Simulation summary

- alpha-cristobalite-like carbon dioxide: HSE03 calculated smallest direct gap 8.772 eV
- Hf8Al3Ge in No. 89, point defect Zn_Al (site 2 of 3), 1-in-6 replacement: revPBE (remark: doubtful: it includes the strain energy of another functional's geometry) substitution energy E_sub 0.80 eV
- B2Te5 in No. 87, (100) face, 16.0 Å slab: PET-OMAD-S (machine-learned potential) γ_surf 0.24 J m⁻²
- Co2PBr in P-6m2, (11-20) surface, 9.8 Å film: GGA-PBE γ_surf 0.50 J m⁻²
- β-mercury sulfide in No. 216, (110) face, 12.5 Å slab: r2SCAN+rVV10 calculated smallest direct gap 0.686 eV; vs measured: HgS (F-43m): optical gap = 0.54 eV (film, absorption edge from transmission and reflection)
- TlGaSSe, point defect Vac_Se× in a sheet, 36-atom supercell: GGA-PBE (remark: doubtful) conduction band minimum below the vacuum level 4.74 eV
- ordered BiBr1.5I1.5, two-dimensional crystal: LAK (remark: doubtful) valence band maximum below the vacuum level 7.03 eV
- Au2CuSn3 in No. 164, point defect Sb_Sn (site 1 of 3), 5.56% Sb doping: RPBE DOS within ~0.4 eV of EF 0.366 states/eV per atom
- HfNbC2 in No. 166, point defect N_C, 1-in-14 replacement: GGA-PBE DOS within ~0.4 eV of EF 0.314 states/eV per atom
- BaSn5, slab model of the (11-20) surface, with a thickness of about 8 Å: r2SCAN meta-GGA (remark: doubtful) DOS within ~0.2 eV of EF 0.641 states/eV per atom
- 9R-ZnS in R3m, (11-20) surface, 5.8 Å film: HSE06 hybrid DFT valence band maximum below the vacuum level 6.90 eV; vs measured: ZnS (phase not stated): ionisation energy = 7.5 eV (photothreshold)
- KY2AgO4 in No. 12: GGA-PBE CBM effective mass 0.45 mₑ
- BaSn3 in No. 194, point defect Vac_Ba×, 24-atom supercell: GGA-PBEsol DOS within ~0.4 eV of EF 0.492 states/eV per atom
- indium monoselenide in No. 160, two-dimensional crystal, 2-layer stack: PBE+D3(BJ) calculated bandgap 1.08 eV; vs measured: InSe (rhombohedral gamma, R3m): band gap = 1.34 eV (few layers, 12 nm, photoluminescence)
- ordered Mg0.5Cd0.5Se in No. 156, (11-20) face, 8.6 Å slab: AM05 calculated bandgap 2.22 eV
- α-scandium, (0001) face, 10.2 Å slab: GGA-PBE (remark: doubtful: it includes the strain energy of another functional's geometry) γ_surf 1.28 J m⁻²
- La3YTa2Nb2O16 in C2: GGA-PBEsol CBM effective mass 2.82 mₑ
- InGaNAs in No. 160, point defect As_i×, 28-atom supercell: GGA-PBE max. displacement of host atoms 0.957 Å
- TiNbO4 in No. 119, (100) face, 5.9 Å slab: r2SCAN meta-GGA mean distance to the closest neighbouring atom 1.902 Å, film thickness t from the outermost nuclear positions 4.536 Å, minimum interatomic distance 1.802 Å
- cesium hafnium chloride in No. 225, (111) face, 11.9 Å slab: GGA-PBEsol mean distance to the closest neighbouring atom 2.694 Å, film thickness t from the outermost nuclear positions 8.809 Å, minimum interatomic distance 2.428 Å
- Cd4SeS3 in P-43m: GGA-PBEsol theoretical density 5.060 g/cc, mean distance to the closest neighbouring atom 2.544 Å, unit-cell edge length a 5.897 Å, mean bond length at the Se site for 4-fold coordination 2.615 Å, mean bond length at the S site for 4-fold coordination 2.533 Å
- zirconium, slab model of the (11-20) surface, approximately 8 Å thick, with Hf on the outermost Zr sites: GGA-PBEsol mean distance to the closest neighbouring atom 2.996 Å, separation of the outermost nuclei along the surface normal 6.027 Å, nearest-neighbor distance between a substituted site and the rest of the film 2.991 Å
- Ga2Te3 in Cc: GGA-PBE formation energy from the elements -0.32 eV per atom; vs measured: Ga2Te3 (F-43m): formation enthalpy = -199 kJ/mol, or -0.4125 eV/atom (298 K, calorimetry)
- BaMgGe in No. 129, (100) face, 11.6 Å slab: GGA-PBE (remark: doubtful: it includes the strain energy of another functional's geometry) γ_surf 0.75 J m⁻²